ceria (CeO2) (+2% equibiaxial strain in (111)) was studied in MS2 (remark: doubtful), where its electron effective mass equals 3.50 m_e.
Within rev-vdW-DF2, InB3N4 (Pmm2) (at 1.5 GPa) is found to have a computed band gap of 0.00 eV.
Sr3MnPtO6 (R-3c) was studied in PBE+U, where its formation energy equals -2.46 eV/atom.
Within PET-OMAD-S (machine-learned potential), HfSi2N4 (Cc) (-2.4% uniaxial strain along [100]) is found to have a volume of 10.5 Å³/atom.
Al2B3N4P (Imm2, orthorhombic) was studied in DFT-PBE, where its electron effective mass equals 0.52 m_e.
Within MACE-MPA-0 (machine-learned potential), HfZrTi2Si2Ge2 (Pm, monoclinic) (-3% equibiaxial strain in (100)) is found to have a volume of 16.2 Å³/atom.
Within PBE+D4, Ag2GaAlO4 (Pc, monoclinic) is found to have a volume of 13.2 Å³/atom.
VFe2Al (Fm-3m, cubic) (under uniaxial strain of -4.5% in the [001] direction) was studied in PET-OMat-S (machine-learned potential), where its volume equals 11.3 Å³/atom.
WSTe (P-3m1, trigonal) was studied in rev-vdW-DF2, where its computed smallest direct gap equals 1.529 eV.
Within DFT-PBEsol, In3GaAl2Sb6 (P-4m2, tetragonal) (+2% equibiaxial strain in (001)) is found to have a lowest optical phonon at the zone centre (negative if imaginary) of 34.57 cm⁻¹.
Within DFT (LDA), fcc Ru is found to have a bulk modulus of 361 GPa. Experiment gives Ru (P63/mmc) a bulk modulus of 321 GPa.
HfTaCN (P3m1) (on the lattice of HfWCN) was studied in DFT (LDA), where its density of states within about 0.2 eV of the Fermi level equals 0.640 states/eV per atom and its mean Fermi velocity equals 3.337 10⁵ m/s.
Within DFT-PBEsol, BiAlO3 (R3m, rhombohedral) (P = 2.5 GPa) is found to have a volume of 10.9 Å³/atom.
Y2ScInN4 (Cm, monoclinic) was studied in DFT-PBEsol, where its computed smallest direct gap equals 1.308 eV.
InGaAl4N6 (Cm, monoclinic) was studied in rSCAN (remark: doubtful), where its hole mass (harmonic mean over directions) equals 0.961 m_e.
Within GFN1-xTB (tight binding), Sn3SiGe4 (P3m1) (-0.5% biaxial strain in the (11-20) plane) is found to have an energy relative to the unstrained cell of 0.195 meV/atom and a mean in-plane stress, positive in tension of -0.308 GPa.